DFT results

| compound | space group | functional | result | observed |
|---|---|---|---|---|
| Cd3ZnTe2S2 | Cmm2 | DFT (PBEsol) | bulk modulus B 53 GPa | - |
| boron nitride | F-43m | DFT-LDA | cell volume per atom 5.8 Å3/atom | volume 5.91 Å³/atom (diffraction) |